| formula | symmetry | case | theory | remark | result | expt. |
|---|---|---|---|---|---|---|
| tetragonal K2 Mo1 O6 Ti1 | P4/mmm, No. 123 | - | PET-OMat-S (machine-learned potential) | - | volume 12.4 Å³/atom | - |
| monoclinic Cr1 Ta1 Te4 | P2/m, No. 10 | spins alternating (100) planes | rev-vdW-DF2 | - | density of states within about 0.4 eV of the Fermi level 0.426 states/eV per atom; largest spin moment on one atom 2.658 μB; energy relative to the ferromagnetic start -22.02 meV per Cr atom | - |
| rhombohedral ordered PtAs$_{1.75}$Sb$_{0.25}$ | R3, No. 146 | - | GGA-PBEsol | - | density 10.70 g/cm³; mean distance to the nearest neighbour 2.471 Å; lattice constant a 8.607 Å; lattice constant c 10.35 Å; mean distance from the As site to its 4 nearest neighbours 2.501 Å | - |
| Ni1 O4 Pt1 | - | nanosheet, +4% biaxial strain in its plane | PET-MAD-S 1.6 (machine-learned potential) | - | energy relative to the unstrained cell 34.87 meV/atom; mean in-plane stress, positive in tension 5.264 N/m | - |
| orthorhombic ordered Si$_{0.5}$Ge$_{0.5}$ | Imm2, No. 44 | -2.25% biaxial strain in the (100) plane | PET-OMAD-S (machine-learned potential) | without LO-TO splitting | highest zone-center phonon frequency 499 cm-1 | Si0.5Ge0.5 (diamond-type random alloy, Fd-3m): highest zone-centre phonon = 490 cm⁻¹ (film, 300 K, Raman scattering) |
| alpha-TeO$_2$ | P4$_1$2$_1$2, No. 92 | - | GGA-PBEsol | - | volume 14.7 Å³/atom | volume = 14.70 Å³/atom (diffraction) |
| orthorhombic Al3 N4 Y1 | Cmmm, No. 65 | - | LDA | doubtful: it includes the strain energy of another functional's geometry | formation energy -1.53 eV/atom | - |
| matlockite-type SrFBr | - | +1.8% shear strain between [001] and [110] | GGA-PBEsol | without LO-TO splitting | highest zone-center phonon frequency 289 cm-1 | - |
| In1 S1 | - | nanosheet, on the lattice of InSe | LDA | without LO-TO splitting | highest zone-center phonon frequency 272 cm-1 | - |
| trigonal C1 Ge1 Pb2 | P3m1, No. 156 | - | MACE-MPA-0 (machine-learned potential) | without LO-TO splitting | highest zone-center phonon frequency 437 cm-1 | - |
| S2 Sb2 Sn1 Te2 | - | nanosheet, -1% biaxial strain in its plane | GGA-PBEsol | - | mean distance to the nearest neighbour 2.849 Å; height between the outermost atoms 10.19 Å; shortest distance from Te to its first shell of neighbours 2.896 Å; longest distance from Te to its first shell of neighbours 2.944 Å | - |
| ordered Mg$_{0.5}$Cd$_{0.5}$Cl$_2$ | - | nanosheet, +1.5% biaxial strain in its plane | GGA-PBEsol | - | electron affinity 3.69 eV | - |
| Sn4C3Ge | P-4m2 | - | PET-OMAD-S (machine-learned potential) | - | elastic constant C44 63.28 GPa | - |
| orthorhombic Al6 Fe6 Y1 | Immm, No. 71 | - | GGA-PBE | - | formation energy -0.39 eV/atom | - |
| cubic perovskite PbTiO$_3$ | - | - | RPBE | doubtful | mean electron effective mass 0.68 m_e | - |
| trigonal ordered Ge$_{0.25}$Si$_{0.75}$C | P3m1, No. 156 | on the lattice of PbSi3C4 | GFN1-xTB (tight binding) | - | calculated smallest direct gap 3.345 eV | - |